First-principles data

MACE-MPA-0 (machine-learned potential) gives O8 Si1 Sn3 [#71] a formation energy of -1.98 eV/atom. GGA-PBEsol predicts that As1 Ba1 Bi1 Mn1 [#139] has a largest spin moment on one atom of 3.487 μB. MACE-MPA-0 (machine-learned potential) predicts that O3 Pb1 Se1 Ta1 [#38] (remark: without LO-TO splitting) has a highest zone-center phonon frequency of 742 cm-1. GGA-PBEsol predicts that HfTiV2N4 [P2/m] (+3% biaxial strain in the (001) plane) has a lattice constant a of 5.282 Å, a lattice constant b of 3.095 Å, a lattice constant c of 5.104 Å, a density of 8.176 g/cm³, a mean distance to the nearest neighbour of 2.115 Å and a shortest distance from V to its first shell of neighbours of 2.090 Å. GGA-PBE predicts that Cu1 S1 Se1 Zn1 [#156] ((10-10) in-plane biaxial strain of +2%) has a lattice constant c of 6.666 Å, a density of 4.755 g/cm³, a mean distance to the nearest neighbour of 2.347 Å, a shortest distance from S to its first shell of neighbours of 2.322 Å, a longest distance from S to its first shell of neighbours of 2.356 Å and a strain normal to the (10-10) plane of -2.097 %. rev-vdW-DF2 predicts that WMoTe4 [P-6m2] (-2.25% biaxial strain in the (0001) plane) has a hole mass (harmonic mean over directions) of 0.580 m_e and a mean in-plane stress, positive in tension of -3.738 GPa. GGA-PBEsol predicts that Co1 Mn1 Ni9 Pt1 [#99] has a volume of 11.0 Å³/atom. GGA-PBE predicts that Al1 Co1 Ru1 Sn1 [#99] ((001) in-plane biaxial strain of -2%) has a density of states within about 0.2 eV of the Fermi level of 0.419 states/eV per atom, a spin polarisation near the Fermi level of 20.97 %, a largest spin moment on one atom of 0.500 μB, an energy relative to the unstrained cell of 11.36 meV/atom and a mean in-plane stress, positive in tension of -5.828 GPa. MACE-MPA-0 (machine-learned potential) gives CuO (copper monoxide) [#131] ((001) in-plane biaxial strain of +2%) a volume of 11.5 Å³/atom. When unstrained CuO (C2/c) is measured, the volume is 10.11 Å³/atom (diffraction). DFT-LDA predicts that galena (lead monosulfide) [#225] has a bulk modulus of 66 GPa. Experimentally, it has a bulk modulus of 59.33 GPa (rock salt, single crystal, from stiffness constants). GGA-PBE gives Nd1 O6 Pb1 Ta1 Zn1 [#216] a net magnetic moment of 0.30 μB/atom. GGA-PBEsol predicts that InAlPSb [R3m] (at 3 GPa) has a lattice constant a of 4.197 Å, a lattice constant c of 20.44 Å, a density of 4.707 g/cm³, a mean distance to the nearest neighbour of 2.451 Å and a mean distance from the Al site to its first shell of neighbours of 2.331 Å. PET-OMAD-S (machine-learned potential) gives Nb2 W1 [#164] ((0001) in-plane biaxial strain of +1%) an energy relative to the unstrained cell of 1.952 meV/atom and a mean in-plane stress, positive in tension of 1.897 GPa. r2SCAN meta-GGA predicts that Cu3 Ni2 [#166] (remark: doubtful) has a net magnetic moment of 0.12 μB/atom. r2SCAN+rVV10 predicts that Ge2 Se1 Te1 [#11] has a volume of 25.7 Å³/atom. PET-MAD-S 1.6 (machine-learned potential) predicts that Na2LiSc3S6 [P2/m] has a bulk modulus of 77 GPa.